Calculated properties

Formula	Symmetry	System	experiment	Theory	Result
Li₂Ga₂O(BO₃)₂	P2₁/m	-	-	HSE06	calculated least direct gap 5.96 eV; density 3.04 g/cm³
KNi₅SiAs₂	P4/mmm	-	-	r2SCAN	shear modulus 39.3 GPa; Young's modulus 100 GPa
TcBe3	P63/mmc	-	-	PBE	bulk modulus 169 GPa
Rb₅(ClO₄)Cl₄	C2/m	-	-	r2SCAN+rVV10	net moment 0.0 μB per atom
Ir2FeAl	Fm-3m	-	-	r2SCAN	density 14.34 g/cm³; energy above competing phases 6 meV/atom; cohesive energy 6.24 eV/atom; states at Fermi level 0.50 per eV per atom
Rb₂MoSe₄	Pnma	-	-	HSEsol	net moment 0.0 μB per atom
delafossite AgRhO2	R-3m	-	-	r2SCAN+rVV10	energy of formation -0.7 eV per atom
cesium fluoroborate (CsBF₄)	Pnma	-	density = 3.305 g/cm³ (barite type)	r2SCAN	density 3.44 g/cm³; energy above competing phases -238 meV/atom; cohesive energy 4.99 eV/atom
LiCr₂Te₄	C2/m	-	-	PBE	density 5.87 g/cm³; energy above competing phases -5 meV/atom; cohesive energy 3.17 eV/atom; states at Fermi level 0.34 per eV per atom
LiCoNiSi	F-43m	spin polarisation off	-	r2SCAN	shear modulus 109 GPa; Young's modulus 271 GPa
Mn₂TiRuO₆	R3	-	-	r2SCAN	net moment 0.8 μB per atom
LiNiPd₂	I4/mmm	-	-	r2SCAN	density 8.89 g/cm³; energy above competing phases 83 meV/atom; cohesive energy 3.78 eV/atom; states at Fermi level 0.49 per eV per atom
Na₂Mn₃Cl₈	R-3m	-	volume = 24.19 Å³/atom (diffraction)	PBE	volume 25 Å³ per atom
Sr3NiH2O3	P4/mbm	-	-	r2SCAN	energy of formation -2.0 eV per atom
NiNb₄S₈	P6₃/mmc	-	-	r2SCAN	volume 18 Å³ per atom
V₂O₃F₃	P1	-	-	r2SCAN+U	volume 16 Å³ per atom
CsMgAuS2	Cmme	-	-	DD-r2SCANH with spin-orbit coupling	excess of the least direct gap over the band gap by DD-r2SCANH 0.00 eV
K₃Cr₄F₁₂	Amm2	-	-	r2SCAN+U	volume 14 Å³ per atom
NbNI	P4/nmm	-	-	r2SCAN+D4	density 5.07 g/cm³; states at Fermi level 0.57 per eV per atom
NiPt3S4	P42/m	-	-	HSE06	calculated band gap 1.4 eV
BaTcO₃	Pm-3m	-	-	HSE06	largest atomic moment 1.62 μB; magnetisation 0.00 T; lead of parallel spins over the best other order -376 meV per magnetic atom
KSc₂InTe₄	C2/m	-	-	r2SCAN+rVV10	net moment 0.0 μB per atom
Ba₂AuAs	R-3m	spin polarisation off	-	r2SCAN+rVV10	bulk modulus 29 GPa
KNb2O3N	Pmm2	-	-	r2SCAN+rVV10	volume 15 Å³ per atom